Calculated properties

Within PET-OMat-S (machine-learned potential), ZnMnSSe (#160) (remark: not the ground state; without LO-TO splitting) is found to have an ω<sub>max</sub>(Γ) of 215 1/cm.
K3VO4 (I-42m) (at 4 GPa) was studied in AM05, where its average volume per atom equals 18.5 Å³/atom. In experiments on K3VO4 (I-42m) at ambient pressure, the volume is 17.82 Å³/atom (diffraction).
Within PBEsol, Mg<sub>2</sub>GeSiO<sub>6</sub> (#146) is found to have an electron effective mass of 0.40 mₑ.
AuInI<sub>4</sub> (#12) (under 1 GPa) was studied in PBE+D3(BJ), where its average volume per atom equals 33.2 Å³/atom.
rock-salt PbTe (#225) (+1.6% equibiaxial strain in (111)) was studied in LDA (remark: without LO-TO splitting), where its ω<sub>max</sub>(Γ) equals 49 1/cm. In the lab, unstrained PbTe (rock salt, Fm-3m) shows a highest zone-centre phonon of 18 cm⁻¹ (5 K, optical spectroscopy).
Ge<sub>2</sub>Si<sub>3</sub> (#8) ((010)-plane biaxial strain: -3%, cell clamped out of plane) was studied in GFN1-xTB (tight binding), where its theoretical energy band gap equals 0.00 eV.
Within PET-OMat-S (machine-learned potential), FeRhAsBi (#156) (remark: not the ground state) is found to have a C44 of 40.20 GPa, a Poisson's ratio (Voigt–Reuss–Hill average) of 0.317, a polycrystalline longitudinal elastic wave velocity v<sub>l</sub> of 3.347 km s⁻¹, a transverse sound velocity v<sub>t</sub> of the polycrystalline aggregate of 1.732 km s⁻¹ and a Debye temperature from elastic constants of 217.5 K.
Within GLLB-SC, GeSi<sub>2</sub>N<sub>4</sub> (#11) is found to have a theoretical minimum direct band gap of 5.916 eV.